Calculated properties

formula & symmetry & system & method & remark & result & measured \\
\hline
Al$_{3}$Ta$_{3}$N$_{8}$ & P-6 & - & CHGNet 0.3.0 (machine-learned potential) & - & V/N 14.2 Å³ per atom & - \\
Hf$_{3}$Se$_{5}$Te & - & two-dimensional structure, uniaxial strain of -0.8% parallel to the shortest primitive vector & HSE06@PBE & - & ionisation energy 5.65 eV & - \\
VMo$_{2}$N$_{3}$ & P-3m1 & - & PBE & - & calculated energy gap 0.00 eV & - \\
Nb$_{4}$CrCN$_{4}$ & R3m & - & PET-OMat-S (machine-learned potential) & without LO-TO splitting & maximum zone-center phonon frequency (no LO-TO splitting) 665 cm⁻¹ & - \\
Mo3Fe3AlGe & Pm & +2.4% biaxial strain in the (010) plane, other dimensions held & PBE & - & magnetization M 0.82 μB per atom & - \\
YFe$_{2}$B$_{2}$ & I4/mmm & - & MACE-MPA-0 (machine-learned potential) & - & V/N 12.4 Å³ per atom & - \\
Sr$_{2}$HfSnO$_{6}$ & I4/m & - & WC & doubtful & m$_{e}$* 0.39 m_0 & - \\
InGa$_{3}$O$_{6}$ & R32 & - & PBEsol & - & energy relative to the R3 ordering 1.061 meV/atom & - \\
MgSnSe$_{2}$ & P4/mmm & - & PBE & - & E$_{form}$ -0.75 eV atom⁻¹ & - \\
Hf$_{2}$SeSCl$_{4}$ & P4/mmm & - & PET-MAD-S 1.6 (machine-learned potential) & - & E$_{form}$ -1.67 eV atom⁻¹ & - \\
PtMoS2Te2 & P3m1 & - & PBE+D3(BJ) & - & mass per unit volume 8.275 g/cm3; average nearest-neighbor distance 2.524 Å; a 3.392 Å; lattice parameter c 12.29 Å; average of the 6 shortest interatomic distances from the Pt site 2.584 Å & - \\
NiWO$_{4}$ & P2/c & - & HSE06 & - & maximum local spin moment 1.729 Bohr magnetons & ordered moment 2.25 μB (single crystal, for Ni, single-crystal neutron diffraction) \\
YPdScO$_{4}$ & I4mm & - & MACE-MPA-0 (machine-learned potential) & - & lowest zone-center optical phonon frequency (negative if imaginary) -40.31 cm⁻¹ & - \\
TaTiN$_{2}$ & Imm2 & (010)-plane biaxial strain: +3% & PBE & - & N(E) within ~0.2 eV of E$_{F}$ 0.729 states/eV per atom; mean Fermi speed 2.309 10⁵ m/s; strain energy 36.53 meV/atom; average in-plane stress (tensile positive) 18.35 GPa & - \\
SrMn$_{2}$BiO$_{6}$ & I4mm & moments aligned ferromagnetically & HSE06 & - & maximum local spin moment 3.055 Bohr magnetons & - \\
chalcopyrite CuAlS$_{2}$ & - & - & LDA & - & calculated energy gap 1.48 eV & band gap 3.5 eV (optical absorption and thermoreflectance) \\
SiGe$_{7}$ & P3m1 & - & GFN1-xTB (tight binding) & - & V/N 24.0 Å³ per atom & - \\
Mg$_{2}$Pb$_{3}$S$_{4}$Se & Imm2 & - & PET-MAD-S 1.6 (machine-learned potential) & - & V/N 24.0 Å³ per atom & - \\
Al$_{3}$P$_{2}$As & Imm2 & - & PBE & - & V/N 21.8 Å³ per atom & - \\
CaPbTe$_{2}$ & P4/mmm & (001)-plane biaxial strain: +1.6% & PET-MAD-S 1.6 (machine-learned potential) & - & V/N 34.7 Å³ per atom & - \\
CuFeS$_{2}$O$_{8}$ & C2/m & - & PET-OMat-S (machine-learned potential) & without LO-TO splitting & maximum zone-center phonon frequency (no LO-TO splitting) 1091 cm⁻¹ & - \\
TiMoRe$_{2}$ & Fm-3m & - & PBEsol & - & N(E) within ~0.2 eV of E$_{F}$ 0.394 states/eV per atom; mean Fermi speed 4.200 10⁵ m/s & - \\
monoclinic TiO & - & - & LDA (VWN) & - & N(E) within ~0.2 eV of E$_{F}$ 0.403 states/eV per atom & - \\
HFeO2 & Pmn21 & - & TPSS & - & N(E) within ~0.2 eV of E$_{F}$ 0.244 states/eV per atom; electron spin polarization in an energy window around E$_{F}$ -99.88 %; maximum local spin moment 0.917 Bohr magnetons & HFeO2 (Pnma): ordered moment 3.64 μB (for Fe, at 65 K, by neutron diffraction, on a powder) \\
MoO$_{3}$ & - & two-dimensional structure, -0.8% in-plane biaxial strain & PBE & - & calculated energy gap 1.78 eV & - \\
4H-SiC & - & (0001)-plane biaxial strain: +1% & PBE & - & lowest zone-center optical phonon frequency (negative if imaginary) 190.8 cm⁻¹; average high-frequency dielectric constant 7.173 & unstrained SiC (4-layer polytype, P63mc): electronic permittivity 6.56 (in the basal plane, long-wavelength limit of Cauchy fit to measured indices) \\
NaHgP & P63mc & - & PBEsol & without LO-TO splitting & maximum zone-center phonon frequency (no LO-TO splitting) 231 cm⁻¹ & - \\
MnNbBr$_{6}$ & P-31m & - & PBE & doubtful & N(E) within ~0.2 eV of E$_{F}$ 0.273 states/eV per atom; electron spin polarization in an energy window around E$_{F}$ -95.61 % & - \\
BaCa$_{2}$Ti$_{3}$O$_{9}$ & Cmmm & - & r2SCAN & - & largest O–ligand distance in the first coordination shell 1.972 Å & - \\
9R Li & R-3m & -1% uniaxial strain along [0001] & BLYP & - & V/N 19.4 Å³ per atom & unstrained Li (R-3m): volume 21.06 Å³/atom (20 K, diffraction) \\
B2 AuZn & - & - & r2SCAN & - & V/N 15.6 Å³ per atom & volume 15.58 Å³/atom (diffraction) \\
ZnHg$_{5}$S$_{6}$ & Pm & - & Stillinger-Weber (force field) & - & modulus of rigidity (Hill average) 22.80 GPa; VRH-averaged elastic modulus E 61.60 GPa; VRH Poisson's ratio 0.351; v$_{L}$ (polycrystal) 3.710 km s⁻¹; polycrystalline shear wave velocity 1.777 km s⁻¹; Θ$_{D}$ (elastic) 205.8 K & - \\